First-principles data

diamond cubic silicon was studied in HSE06@PBE, where its calculated VBM–CBM gap equals 1.13 eV. In experiments on it, the band gap is 1.12 eV (diamond cubic, 300 K, absorptance spectroscopy with Tauc analysis).

Within r2SCAN, Ga2AsBi (P-4m2, No. 115) (pressurized to 2 GPa) is found to have a mean atomic volume of 21.9 Å^3/atom.

Within PBE, ordered InGa0.5Al0.5S3 (P-6m2, No. 187) (pressurized to 3 GPa) is found to have a unit-cell edge length a of 3.948 angstrom, a c lattice constant of 15.31 angstrom, a theoretical density of 4.168 g/cc, an average nearest-neighbor distance ⟨d_NN⟩ of 2.429 angstrom, a minimum first-shell distance around Ga of 2.279 angstrom and a longest center-to-vertex distance in the Ga coordination polyhedron of 2.503 angstrom.

Within r2SCAN, Sr2FeOsO6 (P4/mmm) (P4/mmm order with 33% unlike pairs) is found to have a spin polarization near E_F of 11.99 %.